At the r²SCAN level, MnP-type ZrTe [Pnma] shows a mean density of states in a window of roughly ±0.2 eV centred on E_F of 0.390 states/eV per atom. According to HSE, CoAuNa2O4 [Pm] (at a pressure of 8 GPa) has a magnetic moment per atom of 0.00 μB/atom. According to HSE03, Co4RhRu [C2/m] (remark: doubtful: the cells may be in different spin or electronic states, so their differences needn't come from the stated change) has a mean density of states in a window of roughly ±0.2 eV centred on E_F of 0.358 states/eV per atom, a spin polarization P close to the Fermi level of -17.92 % and a maximum spin magnetic moment on a single atom of 2.215 Bohr magnetons. According to GGA-PBEsol, SnPdU [P6/mmm] (remark: doubtful: the average over energy may be far from the value at the Fermi level itself, and can even change the other way) has a mean density of states in a window of roughly ±0.2 eV centred on E_F of 1.863 states/eV per atom. According to r²SCAN, In2Sr3O6 [I4/mmm] has an onset of the high-absorption region (α ≥ 10/μm) of 4.174 eV, an optical reflectivity at a wavelength of 589 nm of 13.23 %, an index of refraction at 589 nm of 2.144, an extinction coefficient at 589 nm of 0.005, an index of refraction at 193 nm of 2.196 and an extinction coefficient at 193 nm of 0.652. According to optB88-vdW, AuCu2Ba4 [P1] (ordered, space group Cm) (remark: doubtful: it includes the strain energy of another functional's geometry) has a ΔE relative to the C2/m configuration of -6.760 meV/atom. According to GGA-PBEsol, Hg3Mg2SeSTe3 [C2221] has a formation energy per atom of -0.43 eV atom⁻¹. According to AM05, Li4BaSb2 [R-3m] has a harmonic mean of the directional hole effective masses of 0.319 m0. At the r2SCAN+rVV10+SOC level, TaZrSe2Te2 [P-3m1] (at a pressure of 1.5 GPa) shows a theoretical band gap of 0.00 eV. According to GGA-PBEsol, Ag2BiGaS4 [I-42m] has a lowest Γ-point phonon frequency excluding acoustic modes (imaginary reported as negative) of 25.22 cm^-1. At the MACE-MPA-0 (machine-learned potential) level, Ga2ZnIr2Co2Mn [P4mm] shows an elastic stiffness constant C44 of 118.9 GPa, a Poisson's ratio (Voigt–Reuss–Hill average) of 0.302, a polycrystalline P-wave velocity of 5.075 km/s, a shear sound speed (polycrystalline) of 2.703 km/s and a Debye temperature from elastic constants of 382.1 K. According to LAK, MoTa2O8 [Cmmm] (remark: doubtful: it includes the strain energy of another functional's geometry) has a formation energy per atom of -2.80 eV atom⁻¹. According to PET-OMat-S (machine-learned potential), tetragonal YOF [P4/nmm] has a lowest Γ-point phonon frequency excluding acoustic modes (imaginary reported as negative) of 113.0 cm^-1. According to WC, CaSmPd2As2 [P-3m1] has a mean density of states in a window of roughly ±0.2 eV centred on E_F of 1.369 states/eV per atom, a spin polarization P close to the Fermi level of 72.63 % and a maximum spin magnetic moment on a single atom of 5.438 Bohr magnetons. At the HSE level, LaYSiN2O2 [P3m1] (on the lattice of LaYCN2O2) shows a theoretical band gap of 1.87 eV. At the PET-OMat-S (machine-learned potential) level, FeSi2 [Fm-3m] shows a cell volume per atom of 13.1 Å3/atom. Measurements on FeSi2 (P4/mmm) find a volume of 12.88 Å³/atom (diffraction). According to PET-OMat-S+D3(BJ) (machine-learned potential), LuSI [R-3m] has a cell volume per atom of 29.0 Å3/atom. At the r²SCAN level, mitrofanovite Pt3Te4 [R-3m] (at 2 GPa) shows a volumetric strain of -3.897 %. At the RPA@r2SCAN level, MgTiGa2 [P4/mmm] shows a formation energy per atom of -0.35 eV atom⁻¹. At the GGA-PBEsol level, Ag3GeTe4 [Pmn21] shows a mean density of states in a window of roughly ±0.4 eV centred on E_F of 0.458 states/eV per atom. According to AM05, SnNiCu2 [R3m] (at a pressure of 10 GPa) has a mean density of states in a window of roughly ±0.2 eV centred on E_F of 0.393 states/eV per atom. At the r²SCAN level, SrSc2O4 [C2/m] shows an average electron effective mass of 1.86 m0. According to rev-vdW-DF2, ZrVS2Se2 [P-3m1] (at a pressure of 2 GPa) has an a-axis length of 3.489 Å, a c lattice constant of 11.43 Å, a ρ of 5.019 g/cm³, an average nearest-neighbor distance of 2.522 Å, a minimum first-shell coordination distance d_min of Zr of 2.534 Å and a first-shell Zr bond distance (max.) of 2.534 Å. According to rev-vdW-DF2, barium oxide [P63mc] (remark: doubtful: the cell is unstable against strain in DFT) has an elastic stiffness constant C11 of 69.17 GPa, an elastic stiffness constant C12 of 75.37 GPa, an elastic stiffness constant C13 of 23.01 GPa, an elastic stiffness constant C33 of 59.03 GPa and an elastic stiffness constant C44 of 20.01 GPa. According to OFR2, dihafnium silicide [I4/mcm] ([100] axis strained uniaxially by +1.5%) has a cell volume per atom of 18.3 Å3/atom. According to DFT-LDA, Bi2CuAuO2S2 [P-4m2] has a theoretical smallest direct gap of 0.579 eV. At the DFT-LDA level, SnFe3Se2 [P63/mmc] shows a magnetic moment per atom of 1.03 μB/atom. At the r²SCAN level, In4Pt3IrSr2 [P-4m2] (at a pressure of 6 GPa) (remark: doubtful: the k-mesh, or the interpolation on it, may be too coarse) shows an a-axis length of 4.384 Å, a c lattice constant of 11.25 Å, a minimum first-shell coordination distance d_min of Sr of 3.343 Å and a first-shell Sr bond distance (max.) of 3.650 Å. At the HSE level, TaHfSi4C6 [Cm] shows a theoretical band gap of 0.00 eV. At the MS2 level, CrFrTe2 [R-3m] shows an average electron effective mass of 0.31 m0. According to HSE, ZnNi2RuSc4 [R-3m] has a cell volume per atom of 16.6 Å3/atom. At the r2SCAN+D3(BJ) level, C2H7ClN4O5 [P21/c] shows a first-shell H bond distance (max.) of 1.022 Å.